Calculated properties

Mo4Sc3 (R-3m), (11-20) surface / DFT (r2SCAN) / workfunction: 4.18 eV
defect chalcopyrite cadmium indium selenide / Boltzmann equation in r2SCAN+rVV10 / off-diagonal share of the lattice thermal conductivity at 300 K from r2SCAN Boltzmann transport: 1.50 % / r2SCAN Boltzmann-transport lattice thermal conductivity anisotropy (highest/lowest direction) at 300 K: 1.27 / lowest directional κ_L at 300 K (r2SCAN, phonon BTE): 3.34 W/mK / average frequency-normalised phonon linewidth at 300 K (Boltzmann transport, r2SCAN): 1.10 % / isotropic average of the lattice thermal conductivity tensor at 300 K (Boltzmann transport, r2SCAN meta-GGA): 3.63 W/mK / r²SCAN+rVV10 κ_l,avg at T = 300 K and grain size d = 20 nm: 1.15 W/mK
orthorhombic NaTaO3 (Pnma) / hybrid DFT (HSE06) / mean atomic volume: 11.8 Å3/atom [experimental value: volume = 11.74 Å³/atom (diffraction)]
NOTi3 (R3c), (01-12) surface / DFT (r2SCAN) / surface formation energy: 2.00 J/m²
La2MgSnO6 (P21/c) / hybrid DFT (HSE06) / calculated band gap: 5.81 eV
BaGa2Se6Si (P1) / Boltzmann equation in r2SCAN / off-diagonal share of the lattice thermal conductivity at 300 K from r2SCAN Boltzmann transport: 14.32 % / r2SCAN Boltzmann-transport lattice thermal conductivity anisotropy (highest/lowest direction) at 300 K: 1.17 / lowest directional κ_L at 300 K (r2SCAN, phonon BTE): 0.66 W/mK / average frequency-normalised phonon linewidth at 300 K (Boltzmann transport, r2SCAN): 2.52 % / isotropic average of the lattice thermal conductivity tensor at 300 K (Boltzmann transport, r2SCAN meta-GGA): 0.70 W/mK / isotropically averaged lattice contribution to the thermal conductivity for a crystallite size of 20 nm at 300 K (DFT, r2SCAN): 0.448 W/mK
1:2 ordered perovskite barium magnesium tantalum oxide / hybrid DFT (HSE06) / calculated smallest direct gap: 5.05 eV
BaB2S4 (Cc) / DFT (r2SCAN) / bulk modulus K: 32 GPa
AuNaSn (Pnma) / the Boltzmann equation for a metal (on r2SCAN's electron-phonon coupling, with PBEsol's spin-orbit correction) / electronic mean free path ℓ at T = 300 K from r²SCAN, with any spin–orbit coupling correction included: 10.4 nm / phonon-limited electrical resistivity at 300 K (r2SCAN, including any spin-orbit correction): 26.38 uOhm cm / ρ(300 K) for 8 nm × 8 nm wire (r2SCAN, SOC-corrected where applicable): 37.7 uOhm cm / Drude relaxation time at 300 K: 12.7 fs / resistivity anisotropy ρ_max/ρ_min (r2SCAN, with any spin-orbit correction): 2.27 / lowest principal value of ρ_e-ph at 300 K from r2SCAN with any correction for spin-orbit interaction: 19.37 uOhm cm
CuKS3Zr (Cmcm) / DFT (r2SCAN) / mean atomic volume: 21.6 Å3/atom
Ag3CsEr2Te5 (Cmcm) / HSEsol / density: 7.19 g/cm3 / E_hull (compound itself excluded from the hull): -19 meV atom⁻¹
Pd2Si2Tb (I4/mmm) / DFT (r2SCAN) / shear modulus: 60 GPa / modulus of elasticity in tension: 159 GPa
H2HfS (P-3m1) / hybrid DFT (HSE06) / calculated smallest direct gap: 1.73 eV
Cu2SiTe3 (Cc) / DFT (r2SCAN) / κ_lat along the a axis at 300 K from the phonon Boltzmann equation in r2SCAN: 6.43 W/mK / κ_ph(300 K) parallel to b from the Peierls–Boltzmann equation at the r²SCAN level: 6.09 W/mK / c-axis lattice thermal conductivity at 300 K from the Boltzmann transport equation with r2SCAN: 6.26 W/mK / mean free path above which phonons carry half of the heat at 300 K (Boltzmann transport, r²SCAN): 122.9 nm / average lattice thermal conductivity κ_L at 300 K without isotope scattering (Boltzmann transport equation, r2SCAN): 6.32 W/mK / four-phonon contribution to the total scattering rate of heat-carrying phonons at 300 K (BTE, r2SCAN): 12.2 %
LaVO4 (P21/c) / DFT (r2SCAN) / average sound velocity v_m: 3.20 km s⁻¹ / maximum speed of sound in any direction: 6.65 km s⁻¹ / min. single-crystal sound speed (all directions): 2.27 km s⁻¹ / polycrystalline specific acoustic impedance ρv_L: 28.6 MRayl / minimum lattice thermal conductivity at 300 K (Cahill model): 0.97 W/mK
In4Se3Te2 (C2/m) / r2SCAN+rVV10 / density: 6.50 g/cm3 / E_hull (compound itself excluded from the hull): 42 meV atom⁻¹ / cohesive energy: 3.16 eV atom⁻¹ / Fermi-level density of states: 0.26 per eV per atom
O6ScSr2Ta (P21/c) / DFT (r2SCAN) / total magnetic moment per atom: 0.00 Bohr magnetons per atom
CGaZr3 (Pm-3m) / DFT (r2SCAN) / bulk modulus K: 143 GPa
Ag3Hg2In3Te8 (P-4) / Boltzmann equation in r2SCAN / r2SCAN anisotropy ratio (max/min) of the lattice thermal conductivity κ_L at 300 K: 1.18 / smallest principal value of the lattice thermal conductivity tensor at 300 K calculated with the r²SCAN functional: 0.76 W/mK / mean relative phonon linewidth at 300 K (r2SCAN): 5.6 % / isotropic average of the lattice thermal conductivity tensor at 300 K (Boltzmann transport, r2SCAN meta-GGA): 0.85 W/mK
Pb3SiO8 (Immm), (211) surface, another cut / DFT (r2SCAN) / surface formation energy: 0.81 J/m²
CoMgY4 (F-43m), (211) surface / DFT (r2SCAN) / surface formation energy: 1.09 J/m²
SnSe2 (stannic selenide) (Fdd2) / hybrid DFT (HSE06) / calculated smallest direct gap: 2.43 eV [experimental value: SnSe2 (P-3m1): smallest direct gap = 1.62 eV (optical measurement)]
Ba4PdO6 (R-3c) / DFT (r2SCAN) / total magnetic moment per atom: 0.00 Bohr magnetons per atom
ZnBeSe2 (I-42d) / Boltzmann equation in r2SCAN / off-diagonal share of the lattice thermal conductivity at 300 K from r2SCAN Boltzmann transport: 0.98 % / r2SCAN Boltzmann-transport lattice thermal conductivity anisotropy (highest/lowest direction) at 300 K: 1.02 / smallest principal value of the lattice thermal conductivity tensor at 300 K calculated with the r²SCAN functional: 17.7 W/mK / average frequency-normalised phonon linewidth at 300 K (Boltzmann transport, r2SCAN): 0.55 % / isotropic average of the lattice thermal conductivity tensor at 300 K (Boltzmann transport, r2SCAN meta-GGA): 17.85 W/mK